Calculated properties

formula  space group  system  functional  result  measured
Sr<sub>2</sub>Ni<sub>4</sub>CuSb<sub>3</sub>  P-4m2  -  GGA-PBEsol  cell volume per atom 18.9 Å^3/atom  -
Ba<sub>2</sub>AlNbO<sub>6</sub> (barium aluminum niobate)  Fm-3m  +1% (111) biaxial strain  HSE  calculated lowest direct band-gap energy E<sub>dir</sub> 4.525 eV; strain energy per atom 2.774 meV per atom; mean biaxial stress (tension positive) 3.912 GPa  -
Li<sub>2</sub>V<sub>2</sub>Se<sub>3</sub>S  P3m1  -  GGA-PBEsol  reciprocal of the direction-averaged inverse hole effective mass 1.210 m₀; G<sub>VRH</sub> 53.03 GPa; Young's modulus E in the Hill approximation 128.9 GPa; elastic stiffness constant C<sub>11</sub> 165.2 GPa; elastic stiffness constant C<sub>12</sub> 43.61 GPa  -
BaSrCo<sub>4</sub>O<sub>8</sub>  P-3  uniaxial strain ∥ [0001]: +3%, transverse dimensions constant  HSE  largest local magnetic moment (spin contribution) 2.922 Bohr magnetons  -
In<sub>3</sub>Au<sub>2</sub>Sb<sub>5</sub>  C2/m  lattice fixed to that of In<sub>3</sub>Ga<sub>2</sub>Sb<sub>5</sub>  r²SCAN  density of electronic states g(E) within roughly 0.2 eV on either side of the Fermi level 0.495 states/eV per atom  -
Ta2O5  C2/m  -2.4% uniaxial strain along [100]  HSE  calculated band-gap energy 4.56 eV  unstrained Ta2O5 (phase not stated): band gap = 4.0 eV
La4SbP2Te  P2/m  -  r²SCAN  density of electronic states g(E) within roughly 0.2 eV on either side of the Fermi level 0.322 states/eV per atom; G<sub>VRH</sub> 38.75 GPa; Young's modulus E in the Hill approximation 97.29 GPa; Poisson's ratio (Voigt–Reuss–Hill average) 0.255; longitudinal sound speed in the polycrystalline material 4.515 km/s; polycrystalline transverse sound velocity 2.588 km/s  -
Na<sub>2</sub>O (disodium oxide)  Fd-3m  +2% equibiaxial strain in (111), other strain components zero  LDA  strain energy per atom 3.714 meV per atom; mean biaxial stress (tension positive) 0.734 GPa  -
HfSnPt<sub>2</sub>S<sub>8</sub>  P2/m  -2% (001) biaxial strain  LDA  density of electronic states g(E) within roughly 0.4 eV on either side of the Fermi level 0.262 states/eV per atom  -
BaMoPO₆  P3̄1c  cell parameters taken from BaMoAsO₆  r²SCAN  total magnetic moment per atom 0.11 μ_B/atom  -
Mg<sub>2</sub>PbZnSe<sub>4</sub>  Pm  -  GGA-PBEsol  median of the optical transition energies 4.408 eV  -
NaO<sub>2</sub>I  C2/c  -  r²SCAN  reciprocal of the direction-averaged inverse hole effective mass 3.538 m₀  -
3R-calcium disilicide  -  -  TM  calculated band-gap energy 0.00 eV  band gap = 0 eV (3-layer polytype, metallic, no gap)
Ba<sub>2</sub>ZrSnO<sub>6</sub>  P4/mmm  -  SCAN  elastic Debye temperature θ<sub>D</sub> 538.3 K  -
InGaCl6  C2  on the lattice of InAlCl6  LDA  calculated band-gap energy 3.41 eV  -
TiMo<sub>3</sub>W<sub>2</sub>PtAl  Pm  -  EAM (force field)  cell volume per atom 16.5 Å^3/atom  -